Calculated properties

cesium selenide in #194, at 2 GPa / PBE / ΔV/V0 -11.42 %
triiron silicide in #221 / LAK (remark: doubtful) / mean atomic volume 12.3 Å3/atom; vs observed: Fe3Si (Fm-3m): volume = 11.24 Å³/atom (diffraction)
cuprite (cuprous oxide), under biaxial strain of +2.4% in the (111) plane / rigid-ion Morse (force field) / mean atomic volume 13.2 Å3/atom; vs observed: unstrained Cu2O (Pn-3m): volume = 12.97 Å³/atom (diffraction)
Cu₂InScO₄ in #12 / PBE / CBM effective mass 0.50 m_0
TaGa in #123 / optB88-vdW / near-Fermi-level density of states (DOS, window half-width ≈ 0.2 eV) 0.430 states/eV per atom / mean magnitude of the group velocity on the Fermi surface 6.157 10⁵ m/s
Au₂ZnSnTe₄ in #121, +2.25% shear deformation between [110] and [001] / PBEsol+D3 (remark: doubtful: it includes the strain energy of another functional's geometry) / strain energy 0.851 meV per atom
beta-tin Si in I41/amd / LDA / near-Fermi-level density of states (DOS, window half-width ≈ 0.2 eV) 0.344 states/eV per atom / mean magnitude of the group velocity on the Fermi surface 12.84 10⁵ m/s / energy relative to the diamond cubic phase 254.3 meV per atom
3C-silicon carbide / PBE / E_f -0.27 eV per atom; vs observed: formation enthalpy = -62.7 kJ/mol (3C, 298 K)
Li2BiSbS4 in Pmma, at 1.5 GPa / PET-OMAD-S (machine-learned potential) / mean atomic volume 19.8 Å3/atom
ordered Ga₀.₈₇₅In₀.₁₂₅N in #65, constrained to the Sc₇InN₈ lattice / r2SCAN / average distance from each atom to its closest neighbor 2.149 Å / mean bond length between the Ga site and its 6 nearest neighbours 2.250 Å
CdPbBi2 in P-4m2 / PET-MAD-S 1.6 (machine-learned potential) (remark: doubtful: it relaxed to a cell whose proportions differ from the given one's by over 8%) / mean atomic volume 31.6 Å3/atom
cubic strontium hafnate / PET-MAD-S 1.6+D3(BJ) (machine-learned potential) / mean atomic volume 13.8 Å3/atom